DFT results

CaWO₄ (I4₁/a, #88)
functional: PET-MAD-S 1.6 (machine-learned potential)
remark: without LO-TO splitting
top zone-centre optical mode: 934 cm⁻¹
expt.: highest zone-centre phonon 911 cm⁻¹ (room-temperature Raman scattering)